First-principles data

Within r2SCAN, lithium metatitanate (space group Cmmm) is found to have a mean atomic volume of 9.2 Å³/atom. Experimentally, Li2TiO3 (C2/c) has a volume of 8.86 Å³/atom (diffraction). Within DD-r2SCANH, Zr2PtS4Se2 (space group P3m1) is found to have a theoretical band-gap energy of 1.00 eV. Within PBEsol, CaNi2Ga (space group P63/mmc) is found to have an elastic stiffness constant C33 of 92.60 GPa, an elastic stiffness constant C44 of 17.70 GPa, a Hill-averaged Poisson ratio of 0.299, a polycrystalline longitudinal sound velocity of 4.620 km/s, a polycrystalline shear wave velocity of 2.473 km/s and a θD from elastic constants of 317.3 K. Within HSE06, Al5BiAs2Se3 (space group Pmm2) is found to have an energy of mixing ΔE_mix (reference states: Al5As3Se3 and Al5Bi3Se3, both in space group Pmm2) of 19.03 meV atom⁻¹.